Simulation summary

[GW (G₀W₀@PBE)] aluminum antimonide: calculated minimum direct band gap = 2.029 eV [experiment: smallest direct gap = 2.3 eV (300 K)]
[PBE0] 2H-tungsten telluride: calculated minimum direct band gap = 2.202 eV
[DFT-HSE06] Pb3F5I in Cmc2_1, pressurized to 4.5 GPa: calculated minimum direct band gap = 4.504 eV
[DFT-PBE] Sr2PtTeO6 in I4/m, +1.5% (100) biaxial strain, out-of-plane dimension fixed (remark: doubtful: the gap is so narrow that the bands may be crossed or inverted): calculated minimum direct band gap = 0.174 eV
[DFT-PBEsol] MgBeO2 in P3m1, +1% strain applied along the [1-100] axis: calculated minimum direct band gap = 4.472 eV
[GLLB-SC] ordered W0.5Mo0.5S2 in Cm, biaxially strained by -3.6% in the (100) plane: calculated minimum direct band gap = 1.962 eV [experiment: unstrained W0.5Mo0.5S2 (alloy, P63/mmc): smallest direct gap = 1.85 eV (photoluminescence)]
[PBE+D3(BJ)] Sr3Ga2O5Cl2 in I4/mmm, constrained to the Ca3Ga2O5Cl2 lattice: calculated minimum direct band gap = 3.106 eV
[HSE06@PBE] rhombohedral aluminium fluoride, constrained to the GaF3 lattice: calculated minimum direct band gap = 9.860 eV [experiment: unstrained AlF3 (R-3c): band gap = 11.0 eV (approximate value)]
[HSE06@PBE] SnPbSSe, two-dimensional (2D) nanosheet, biaxial strain ε∥ = -1.5%: calculated minimum direct band gap = 1.800 eV
[DFT-PBEsol] HfGeSi2O8 in I-4m2, constrained to the HfSnSi2O8 lattice: calculated minimum direct band gap = 0.770 eV
[DFT (LDA)] ordered In0.25Ga0.75Se in P3m1: calculated minimum direct band gap = 0.431 eV
[HSE06@PBE] α-germanium monosulfide, +1% strain applied along the [010] axis: calculated minimum direct band gap = 1.834 eV [experiment: unstrained GeS (Pnma): smallest direct gap = 1.6 eV (single crystal, room-temperature absorption)]
[DFT-r2SCAN] InAl2N3 in Cmc2_1: calculated minimum direct band gap = 2.780 eV
[HSE06@PBE] AlB2N3 in Cm, +2.4% (001) biaxial strain, out-of-plane dimension fixed: calculated minimum direct band gap = 4.637 eV
[DFT-PBE] BaCa2F6 in P-3m1: calculated minimum direct band gap = 7.122 eV
[GW (G₀W₀@PBE)] Mg3STe2 in P3m1: calculated minimum direct band gap = 2.882 eV
[PBE0] double perovskite cesium silver indium bromide, pressurized to 6 GPa: calculated minimum direct band gap = 1.799 eV [experiment: Cs2AgInBr6 (Fm-3m) at ambient pressure: optical gap = 2.36 eV (powder, diffuse reflectance)]
[rev-vdW-DF2] 1T-HfSe2 in P-3m1, +3% biaxial strain in the (0001) plane, other dimensions held: calculated minimum direct band gap = 1.369 eV [experiment: unstrained HfSe2 (1T, P-3m1): smallest direct gap = 2.02 eV (reflectivity)]
[HSE06@PBE] Li4TeSeO8 in Amm2, biaxially strained by +1.5% in the (001) plane: calculated minimum direct band gap = 4.488 eV
[MS2] tetragonal PbTiO3 in P4mm (remark: doubtful: it relaxed to a cell whose proportions differ from the given one's by over 8%): calculated minimum direct band gap = 2.027 eV
[DFT-r2SCAN] yttrium tantalate in P-4m2: calculated minimum direct band gap = 2.916 eV [experiment: YTaO4 (C2/c): optical gap = 5.0 eV (single crystal, absorption edge from Tauc plots of polarized transmittance)]
[HSE06@PBE] GeSiN2O in P2_1, biaxially strained by +1.5% in the (010) plane: calculated minimum direct band gap = 5.157 eV
[DFT-PBEsol] t-zirconium dioxide: calculated minimum direct band gap = 4.095 eV [experiment: ZrO2 (tetragonal, P42/nmc): smallest direct gap = 5.87 eV (film, nanostructure, 5 nm layers in Al2O3 nanolaminate, Al2O3 absorption subtracted, optical transmission and reflection)]
[PBE+D3] HgCdS2 in P63mc: calculated minimum direct band gap = 0.231 eV
[PBE0] MoSSe in P-3m1: calculated minimum direct band gap = 2.892 eV
[GW (G₀W₀@PBE)] chalcopyrite-type LiPN2, biaxially strained by -1.5% in the (001) plane: calculated minimum direct band gap = 6.129 eV
[DFT-r2SCAN] magnesia, +3% strain applied along the [111] axis: calculated minimum direct band gap = 5.223 eV [experiment: unstrained MgO (rock salt, Fm-3m): band gap = 7.83 eV]
[HSE06@PBE] β-germanium(IV) nitride, ε = +2% along [0001], all other strain components zero: calculated minimum direct band gap = 3.106 eV
[WC] ScCu2GaO4 in P-3m1, pressurized to 6 GPa: calculated minimum direct band gap = 1.751 eV
[DFT-r2SCAN] β-gallium(II) selenide, biaxially strained by -0.8% in the (0001) plane: calculated minimum direct band gap = 1.565 eV [experiment: unstrained GaSe (P63/mmc): smallest direct gap = 1.97 eV (powder, diffuse reflectance)]
[DFT-HSE06] gallium sesquisulfide in R-3c, biaxially strained by +1.2% in the (0001) plane: calculated minimum direct band gap = 1.373 eV [experiment: unstrained Ga2S3 (Cc): band gap = 2.8 eV]
[DFT-HSE06] HfZrGeO6 in P3m1: calculated minimum direct band gap = 3.639 eV